Simulation summary

## fluorite CdF2 (Fm-3m, No. 225)
GGA-PBE results
longitudinal acoustic velocity (v_L): 4.61 km/s
transverse speed of sound: 2.09 km/s
Debye temperature: 284 K
experimental value: longitudinal speed of sound = 4.829 km/s (fluorite, 295 K, Hill average of single-crystal constants, ultrasonic pulse), transverse speed of sound = 2.274 km/s (fluorite, 295 K, Hill average of single-crystal constants, ultrasonic pulse), Debye temperature = 328 K

## rock-salt RbCl (Fm-3m, No. 225)
GGA-PBE results
longitudinal acoustic velocity (v_L): 3.02 km/s
transverse speed of sound: 1.69 km/s
Debye temperature: 164 K
experimental value: longitudinal speed of sound = 3.07 km/s (rock salt, 298 K, Hill average from single-crystal stiffnesses, ultrasonic pulse), transverse speed of sound = 1.62 km/s (B1, polycrystal), Debye temperature = 168.8 K (NaCl structure, 0 K, from elastic constants, low-temperature limit)

## 3C-GaP
rev-vdW-DF2 results
longitudinal acoustic velocity (v_L): 6.01 km/s
transverse speed of sound: 3.55 km/s
Debye temperature: 424 K
experimental value: longitudinal speed of sound = 6.32 km/s (298 K), transverse speed of sound = 3.75 km/s, Debye temperature = 460 K (cubic)

## Laves phase CsBi2 (Fd-3m)
RPBE results
longitudinal acoustic velocity (v_L): 2.18 km/s
transverse speed of sound: 1.11 km/s
Debye temperature: 107 K
experimental value: Debye temperature = 123 K (single crystal, calorimetric, low-temperature specific heat)

## 211 MAX phase Cr2AlC
vdW-DF2 results
longitudinal acoustic velocity (v_L): 7.71 km/s
transverse speed of sound: 4.72 km/s
Debye temperature: 683 K
experimental value: longitudinal speed of sound = 7550 m/s, or 7.55 km/s (211 MAX phase), transverse speed of sound = 4770 m/s (211 MAX phase), Debye temperature = 644 K (211 MAX phase, from elastic constants)

## cubic K (Im-3m, No. 229)
BEEF-vdW results
longitudinal acoustic velocity (v_L): 2.49 km/s
transverse speed of sound: 1.14 km/s
Debye temperature: 83.9 K
experimental value: longitudinal speed of sound = 2600 m/s, or 2.6 km/s (bcc, 293 K), transverse speed of sound = 1230 m/s (bcc), Debye temperature = 91 K (compiled low-temperature limit)

## rhombohedral LuFe2O4 (R-3m, No. 166)
revPBE results
longitudinal acoustic velocity (v_L): 5.68 km/s
transverse speed of sound: 2.85 km/s
Debye temperature: 408 K

## perovskite BaSnO3
SCAN results
longitudinal acoustic velocity (v_L): 6.39 km/s
transverse speed of sound: 3.79 km/s
Debye temperature: 517 K
experimental value: longitudinal speed of sound = 6150 m/s (cubic, single crystal, 298 K), transverse speed of sound = 3333 m/s (cubic perovskite), Debye temperature = 497 K (cubic, single crystal, calorimetric)

## CaF2 (Fm-3m)
OFR2 results
longitudinal acoustic velocity (v_L): 6.76 km/s
transverse speed of sound: 3.67 km/s
Debye temperature: 513 K
experimental value: longitudinal speed of sound = 6.674 km/s (fluorite, 295.5 K, Hill average of single-crystal constants, pulse ultrasonic), transverse speed of sound = 3.64 km/s (isotropic average), Debye temperature = 474 K (from Debye-type fit to thermal expansion)

## C16 Zr2Ni
revTPSS results
longitudinal acoustic velocity (v_L): 4.70 km/s
transverse speed of sound: 1.87 km/s
Debye temperature: 238 K
experimental value: longitudinal speed of sound = 4.3 km/s (tetragonal CuAl2-type, 300 K, ultrasonic sound velocity), transverse speed of sound = 1.801 km/s (tetragonal CuAl2-type, 300 K, ultrasonic sound velocity), Debye temperature = 198 K (single crystal, from elastic constants, pulse-echo-overlap elastic constants at 4.2 K)

## Heusler Pd2HfAl (Fm-3m)
MS2 results
longitudinal acoustic velocity (v_L): 4.38 km/s
transverse speed of sound: 1.53 km/s
Debye temperature: 205 K
experimental value: Debye temperature = 182 K (polycrystal, calorimetric, T³ term of the low-temperature heat capacity)

## Y3Fe5O12 (Ia-3d)
revPBE+D3 results
longitudinal acoustic velocity (v_L): 6.75 km/s
transverse speed of sound: 3.57 km/s
Debye temperature: 521 K
experimental value: longitudinal speed of sound = 7.193 km/s (garnet, 293 K, Hill average of single-crystal elastic constants, ultrasonic pulse), transverse speed of sound = 3.87 km/s (garnet, single crystal), Debye temperature = 567 K (garnet, 293 K, from elastic constants, from room-temperature elastic constants)